Simulation summary

According to EV93, the (100) surface of Sc2FeAl4Ge2 in I4/mmm (8.0 Å film) (remark: doubtful) has a net magnetic moment of 0.11 μB per atom.
According to HSE06, the (0001) facet of V₄W in R3̄m (slab thickness = 13.0 Å) has a calculated band gap of 0.00 eV.
According to PBEsol, SrNbO₃ in R3̄c has a formation energy of -2.93 eV per atom.
In the lab, RbScO2 (P63/mmc) shows a volume of 14.63 Å³/atom (diffraction). At the SevenNet-0 (machine-learned potential) level, RbScO₂ in I4̄2d shows a volume of 19.9 Å³ per atom.